First-principles data

Ga$_{3}$AlN$_{2}$P$_{2}$ (Cmm2, no. 35) by MACE-MPA-0 (machine-learned potential) → V/N 16 Å3/atom
brookite (titanium(IV) oxide), under uniaxial strain of -3% in the [001] direction by Buckingham (force field) → V/N 10 Å3/atom; vs expt.: unstrained TiO2 (Pbca): volume = 10.72 Å³/atom (diffraction)
Hg$_{2}$Zn$_{2}$S$_{3}$Se (P3m1, no. 156) by BLYP → V/N 26 Å3/atom
HfNbIr2O8 (C2/m), -1% uniaxial strain along [001] by SevenNet-0 (machine-learned potential) → V/N 12 Å3/atom
B$_{2}$NP (R3m, no. 160) by PW91 → V/N 9 Å3/atom
Ag$_{4}$SeTe (Pc, no. 7) by PBEsol → V/N 21 Å3/atom
CsCl-type YZn by PET-OMat-S (machine-learned potential) → V/N 23 Å3/atom; vs expt.: volume = 22.56 Å³/atom (diffraction)
calcium ruthenium nickel oxide (Ca$_{3}$Ru$_{2}$NiO$_{9}$) (Cmcm, no. 63) by PBE+U → V/N 12 Å3/atom
wurtzite copper monochloride (P6$_{3}$mc, no. 186), under biaxial strain of +2% in the (0001) plane by PET-OMat-S (machine-learned potential) → V/N 20 Å3/atom; vs expt.: unstrained CuCl (P63mc): volume = 21.25 Å³/atom (diffraction)
scandium aluminum indium nitride (Sc$_{8}$AlInN$_{10}$) (P4/m, no. 83) by PET-OMat-S (machine-learned potential) → V/N 11 Å3/atom
AlB2-type WB2 (P6/mmm) by PBEsol → V/N 9 Å3/atom; vs expt.: volume = 8.03 Å³/atom (diffraction)
gallium aluminum nitride (GaAl$_{2}$N$_{3}$) (Cm, no. 8), ordered Cm structure with 50% unlike-atom pairs by PET-MAD-S 1.6 (machine-learned potential) → V/N 11 Å3/atom
Fe-Pt-Pd-Ni compound FePtPd$_{2}$Ni$_{4}$ (Pmm2, no. 25), under biaxial strain of -0.5% in the (010) plane by EAM (force field) → V/N 12 Å3/atom
ZrNiAl (P-62m), -1% biaxial strain in the (11-20) plane by PET-MAD-S 1.6 (machine-learned potential) → V/N 16 Å3/atom
platinum nickel silicide (PtNiSi$_{2}$) (Pmc2$_{1}$, no. 26), under biaxial strain of -1.5% in the (100) plane by SevenNet-l3i5 (machine-learned potential) → V/N 14 Å3/atom
B2 CoFe (Pm$\bar{3}$m, no. 221) by PBE → V/N 12 Å3/atom; vs expt.: volume = 11.66 Å³/atom (diffraction)
manganese platinum arsenide (MnPtAs) (P4$_{2}$/mmc, no. 131) by MACE-MPA-0 (machine-learned potential) → V/N 18 Å3/atom
Ba2PbZr3O9 (P4/mmm), at 5 GPa by PBEsol → V/N 14 Å3/atom
Co$_{2}$SSb$_{2}$O (Pm, no. 6), under biaxial strain of +0.75% in the (010) plane by PET-OMAD-S (machine-learned potential) → V/N 15 Å3/atom
Mg$_{2}$TiSiO$_{6}$ (R3, no. 146), under biaxial strain of +0.8% in the (10$\bar{1}$0) plane by r²SCAN → V/N 10 Å3/atom
Mg3ZnSe4 (P-43m) by PBE → V/N 26 Å3/atom
hexagonal GST147 (P$\bar{3}$m1, no. 164), under biaxial strain of +2% in the (0001) plane by LDA → V/N 31 Å3/atom
Ge5Sn (P3m1) by SevenNet-l3i5 (machine-learned potential) → V/N 26 Å3/atom
gallium aluminum nitride (GaAlN$_{2}$) (Pmc2$_{1}$, no. 26), under uniaxial strain of -1% in the [010] direction by PBEsol → V/N 11 Å3/atom
CSi7 (R3), -0.8% biaxial strain in the (0001) plane by Tersoff (force field) → V/N 15 Å3/atom
nickel lead sulfide (Ni$_{3}$Pb$_{2}$S$_{2}$) (R$\bar{3}$m, no. 166), under biaxial strain of -1.5% in the (0001) plane by SevenNet-l3i5 (machine-learned potential) → V/N 18 Å3/atom; vs expt.: unstrained Ni3Pb2S2 (R-3m): volume = 17.51 Å³/atom (diffraction)
Zn3SSeTe (P3m1) by PBE → V/N 24 Å3/atom
Hg$_{2}$TeO$_{3}$ (mercurous tellurite) (Pma2, no. 28) by PBE+D3(BJ) → V/N 20 Å3/atom; vs expt.: volume = 19.69 Å³/atom (diffraction)
lanthanum scandium aluminum oxide (La$_{2}$ScAlO$_{6}$) (R$\bar{3}$, no. 148) by LDA → V/N 12 Å3/atom
Ni$_{4}$GeSi (Pmmn, no. 59), under uniaxial strain of -1.6% in the [010] direction by MACE-MPA-0 (machine-learned potential) → V/N 11 Å3/atom
strontium ruthenium tin oxide (SrRu$_{2}$SnO$_{6}$) (P4/mmm, no. 123), at 8 gigapascals by LDA → V/N 11 Å3/atom
hcp Ru (P63/mmc), at 4 GPa by PET-MAD-S 1.6 (machine-learned potential) → V/N 13 Å3/atom; vs expt.: Ru (P63/mmc) at ambient pressure: volume = 13.55 Å³/atom (diffraction)